Simulation summary

[vdW-DF-cx] hafnium platinum selenide HfPtSe4 (space group C2/m): volume = 23.0 Å³/atom
[r2SCAN-L] intermetallic Co2PtPd (space group P4/mmm), ferromagnetic: net moment = 1.12 μB/atom
[HSE06@PBE] gallium aluminum phosphide GaAl2P3 (space group P3m1): calculated smallest direct gap = 2.957 eV
[hybrid DFT (HSE06)] Pb2YNbO6 (space group C2/m): lattice constant a = 9.993 Å, lattice constant b = 5.844 Å, lattice constant c = 5.962 Å, density = 8.043 g/cm³, mean distance to the nearest neighbour = 2.121 Å, β of the conventional cell = 124.8 °
[hybrid DFT (HSE06)] Lu3Rh2Pt (space group P4/mmm): elastic constant C11 = 92.59 GPa, elastic constant C12 = 147.9 GPa, elastic constant C13 = 143.8 GPa, elastic constant C33 = 102.6 GPa, elastic constant C44 = 48.67 GPa
[rSCAN] titanium platinum sulfide TiPtS4 (space group I4_1md): density of states within about 0.4 eV of the Fermi level = 0.463 states/eV per atom
[DFT (PBEsol)] cotunnite hafnium dioxide (space group Pnma), +2% [010] uniaxial strain, lateral dimensions fixed: onset of strong absorption (10 per μm) = 5.030 eV, reflectance at 589 nm = 18.08 %, refractive index at 589 nm = 2.480, extinction coefficient at 589 nm = 0.000, refractive index at 193 nm = 3.208, extinction coefficient at 193 nm = 1.046; vs lab value: unstrained HfO2 (phase not stated): refractive index = 1.95 (infrared)
[DFT (r2SCAN)] barium strontium niobium oxide Ba3SrNb2O9 (space group P-3m1), +2.4% axial strain in the [11-20] direction: lattice constant a = 5.976 Å, lattice constant c = 7.560 Å, density = 5.810 g/cm³, mean distance to the nearest neighbour = 2.171 Å, shortest distance from Nb to its first shell of neighbours = 1.889 Å, longest distance from Nb to its first shell of neighbours = 1.901 Å
[DFT (PBEsol)] intermetallic Rh4Pt6NiRu (space group P-1): net moment = 0.08 μB/atom
[DFT (PBEsol)] PbGeTeO6 (space group P-6c2): volume = 13.7 Å³/atom
[DFT (r2SCAN)] iron disilicide (space group P6/mmm): density = 4.768 g/cm³, mean distance to the nearest neighbour = 2.460 Å, lattice constant a = 4.280 Å, lattice constant c = 2.460 Å, shortest distance from Fe to another atom = 2.460 Å; vs lab value: FeSi2 (β, orthorhombic, Cmce): density = 4.93 g/cm³ (X-ray)
[PET-OMat-S (machine-learned potential)] intermetallic MoNi8 (space group I4/mmm) (remark: without LO-TO splitting): top optical phonon = 281 cm-1
[HISS] WHf2Se3Te3 (space group Cm), at 4 GPa: density of states within about 0.2 eV of the Fermi level = 0.321 states/eV per atom
[DFT (r2SCAN)] CaPdPO6 (space group P312), on the lattice of BaPdPO6: bulk modulus = 56 GPa
[r2SCAN+SOC] intermetallic Zr2Au4Zn3 (space group C2/m): calculated band gap = 0.00 eV
[DFT (r2SCAN)] MnF6 (space group R-3): largest spin moment on one atom = 1.114 μB
[PET-MAD-S 1.6 (machine-learned potential)] sodium indium fluoride Na5InF8 (space group R-3m), R-3m symmetry prior to optimization: volume = 14.7 Å³/atom
[DFT (r2SCAN)] sodium antimony disulfide (space group C2/m), (001) biaxial strain, ε_∥ = +3%, ε_⊥ = 0: mean distance to the nearest neighbour = 2.573 Å, shortest distance from Sb to its first shell of neighbours = 2.403 Å, longest distance from Sb to its first shell of neighbours = 3.049 Å
[hybrid DFT (HSE06)] Cd3Zn2STe4 (space group R3m): calculated band gap = 0.99 eV
[HSEsol] magnesium cadmium sulfide MgCdS2 (space group P3m1): volume = 23.5 Å³/atom
[CHGNet 0.3.0 (machine-learned potential)] intermetallic CoV (space group Pm-3m): volume = 12.2 Å³/atom
[MACE-MPA-0 (machine-learned potential)] MnFePtPd (space group Imm2), on the lattice of MnFePtNi: bulk modulus = 268 GPa
[HSE06+D3] 4H-gallium(II) selenide: calculated band gap = 1.91 eV; vs lab value: GaSe (P63mc): band gap = 3.5 eV (film, 1 layer, 77 K, scanning tunnelling spectroscopy)
[SevenNet-l3i5+D3(BJ) (machine-learned potential)] Rb3SbO4 (space group Imm2): lowest optical phonon at the zone centre (negative if imaginary) = -86.44 cm⁻¹
[r2SCAN+D3(BJ)] C3H2F6O4S2 (space group P21), at 4 GPa: volume = 10.2 Å³/atom; vs lab value: C3H2F6O4S2 (P21) at ambient pressure: volume = 13.13 Å³/atom (294 K, diffraction)
[MACE-MPA-0 (machine-learned potential)] Na2Hg2CaBi2 (space group R-3m), +1% biaxial strain in the (0001) plane: volume = 32.0 Å³/atom
[r2SCAN+D3(BJ)] C10H6Se2 (space group P-1), at 0.5 gigapascals: volume = 11.2 Å³/atom; vs lab value: C10H6Se2 (P-1) at ambient pressure: volume = 12.25 Å³/atom (298 K, diffraction)
[evGW@r2SCAN] C18H18Br2N2O2 (space group P-1), at 2 GPa: calculated band gap = 5.92 eV
[DFT (PBEsol)] intermetallic MnFe8Co3Pd4 (space group P4mm): bulk modulus = 202 GPa
[DFT (PBEsol)] uranium cobalt arsenide UCoAs2 (space group P4/nmm): density of states within about 0.2 eV of the Fermi level = 1.549 states/eV per atom, spin polarisation near the Fermi level = 54.46 %, largest spin moment on one atom = 1.018 μB
[PET-OMat-S (machine-learned potential)] La2RhNiB2N2 (space group P-4m2): shear modulus (Hill average) = 66.90 GPa, Young's modulus (Hill average) = 175.4 GPa, elastic constant C11 = 206.8 GPa, elastic constant C12 = 134.5 GPa, elastic constant C13 = 115.4 GPa, elastic constant C33 = 247.9 GPa
[DFT (PBEsol)] intermetallic Mg2ZrCu (space group I4/mmm): volume = 18.8 Å³/atom